First-principles data

When Cs2Sb2TeS3 (space group P-1) is calculated with r2SCAN+rVV10, the cell volume per atom is 37.5 A^3/atom.
When CdBeTe₂ (space group P4₁2₁2, #92) is calculated with r2SCAN+rVV10, the cell volume per atom is 29.0 A^3/atom.
When LiBa2BiSe (space group P63/mmc) is calculated with r2SCAN+rVV10, the cell volume per atom is 34.2 A^3/atom.
We ran r²SCAN on ZnBe₄S₅ (space group Cmc2₁, #36) and found that its cell volume per atom is 15.4 A^3/atom.
We ran r²SCAN on MnFe3Al4 (space group P4/mmm) and found that its cell volume per atom is 13.0 A^3/atom.
When BaWS₄ (space group I4₁/a, #88) is calculated with r²SCAN, the cell volume per atom is 28.9 A^3/atom.
When Co₂TlAs₂ (space group I4/mmm, #139) is calculated with GGA-PBEsol, the cell volume per atom is 18.3 A^3/atom.
When MnAg₅Sb₂ (space group Pmm2, #25) is calculated with r²SCAN, the cell volume per atom is 19.4 A^3/atom.
We ran r2SCAN+rVV10 on LiZnGa₃As₄ (space group P4̄3m, #215) and found that its cell volume per atom is 20.7 A^3/atom.
We ran r²SCAN on Al₂MoO₆ (space group P4₂/mnm, #136) and found that its cell volume per atom is 9.6 A^3/atom.
We ran r²SCAN on Ti₃AlB₄ (space group P6₃/mmc, #194) and found that its cell volume per atom is 10.7 A^3/atom.
When K₅Au₃Hf₄O₁₂ (space group P6̄2m, #189) is calculated with r²SCAN, the cell volume per atom is 15.4 A^3/atom.
When NaGaS₂ (space group C2/c, #15) is calculated with r2SCAN+rVV10, the cell volume per atom is 21.4 A^3/atom.
When Ta₃Au (space group P4mm, #99) is calculated with r²SCAN, the cell volume per atom is 17.8 A^3/atom. In the lab, Ta3Au (Pm-3n) shows a volume of 17.78 Å³/atom (diffraction).
We ran r²SCAN on Ta₆Nb₂C₅As₄ (space group P2/m, #10) and found that its cell volume per atom is 13.9 A^3/atom.
When CaAu₂ZrO₄ (space group P2/c, #13) is calculated with r²SCAN, the cell volume per atom is 15.5 A^3/atom.